Computed values

V4GaSiC2 [P-6m2] by PET-OMat-S (machine-learned potential) => bulk elastic modulus 179 GPa
Cs₂Na₂HgSb₂ (cesium sodium mercury antimonide) [R3̄m, rhombohedral] by HSE06 hybrid DFT => theoretical bandgap energy 1.3 eV
Ag2GeSiS4 [Fmm2] by GGA-PBEsol => theoretical bandgap energy 1.0 eV
intermetallic MgInCu₄ [F4̄3m, cubic] by r2SCAN meta-GGA => V/N 14 Å^3/atom
Ga₃Al₂Bi₃Sb₂ (gallium aluminum bismuth antimonide) [C2, monoclinic], +1.6% biaxial strain in the (001) plane by r2SCAN meta-GGA => longest Ga bond length in the first coordination shell 2.766 Å, εzz (z normal to the (001) plane) -1.208 %
Rb₃AgBr₂ (rubidium silver bromide) [I4/mmm, tetragonal], on the lattice of Cs3AgBr2 by PBEsol+SOC => theoretical direct band gap 1.851 eV
ilmenite-type cadmium metastannate by HSE06 hybrid DFT => theoretical bandgap energy 2.8 eV; vs experimental value: band gap = 3.07 eV (ilmenite)
Al2B [P63/mmc], on the lattice of Al2C by SCAN+rVV10 => density of electronic states g(E) within roughly 0.2 eV on either side of the Fermi level 0.287 states/eV per atom
lutetium tantalate [P2/c, monoclinic], +2.4% uniaxial strain along [010] by r2SCAN meta-GGA => V/N 12 Å^3/atom; vs experimental value: unstrained LuTaO4 (P2/c): volume = 11.92 Å³/atom (diffraction)
intermetallic La₂Ru₃Mn [R3̄m, rhombohedral] by SevenNet-l3i5 (machine-learned potential) => formation energy per atom -0.2 eV per atom
tetraarsenic triselenide [R3̄m, rhombohedral], +1.5% uniaxial strain along [1-100] by r2SCAN+D3(BJ) => lowest q = 0 optical phonon frequency ν_opt (minus sign if imaginary) 21.13 1/cm
Be1 S1 Te3 Zn3 [Cm, monoclinic] by r2SCAN meta-GGA => εs 10